First-principles data

| Formula | Symmetry | System | Theory | Remark | ω_max(Γ) [1/cm] | lab value |
|---|---|---|---|---|---|---|
| rhombohedral Se4O9 | No. 148 | (0001) in-plane biaxial strain of -2% | rVV10 | without LO-TO splitting | 706 | - |
| tetragonal HfNb2Mo | No. 123 | sheared by +1.5% between the [001] and [100] axes | DFT (r2SCAN) | without LO-TO splitting | 222 | - |
| rhombohedral Zr3O | No. 167 | - | HISS | without LO-TO splitting | 453 | - |
| trigonal CuIn2SnBi | No. 156 | - | DFT (PBEsol) | without LO-TO splitting | 168 | - |
| tetragonal MgLaSn2 | No. 123 | - | MACE-MPA-0 (machine-learned potential) | without LO-TO splitting | 180 | - |
| trigonal HfVSe2Te2 | No. 164 | - | r²SCAN+D3(BJ) | without LO-TO splitting | 247 | - |
| trigonal ordered In0.25Ga0.75P0.25Sb0.75 | No. 156 | uniaxial strain ∥ [1-100]: -1% | DFT (PBEsol) | without LO-TO splitting | 312 | - |
| rhombohedral MgCdZnSe3 | No. 160 | - | SevenNet-l3i5+D3(BJ) (machine-learned potential) | without LO-TO splitting | 283 | - |
| tetragonal VNi | No. 123 | - | hybrid DFT (HSE06) | without LO-TO splitting | 292 | - |
| BaSbO3 | C2/m | on the lattice of BaBiO3 | DFT (PBEsol) | without LO-TO splitting | 514 | unstrained BaSbO3 (breathing-distorted cubic perovskite, Fm-3m): highest zone-centre phonon 672 cm⁻¹ (powder, Raman scattering) |
| La2ScZn | P4mm | - | hybrid DFT (HSE06) | doubtful: it relaxed to a cell whose proportions differ from the given one's by over 8%; without LO-TO splitting | 182 | - |
| tetragonal YTeI | No. 129 | - | vdW-DF2 | without LO-TO splitting | 159 | - |
| B1 cadmium oxide | - | uniaxial strain ∥ [001]: -0.8% | PET-OMat-S (machine-learned potential) | without LO-TO splitting | 253 | unstrained CdO (rocksalt, Fm-3m): highest zone-centre phonon 262 cm⁻¹ (infrared measurements) |
| tetragonal ordered CdS0.6Te0.4 | No. 119 | uniaxial strain ∥ [001]: -2.25% | Stillinger-Weber (force field) | without LO-TO splitting | 378 | - |
| MgZn4S4Se | R3m | +3% biaxial strain in the (0001) plane | DFT (PBEsol) | without LO-TO splitting | 371 | - |
| orthorhombic Cs2CaS2 | No. 72 | - | DFT (r2SCAN) | without LO-TO splitting | 309 | - |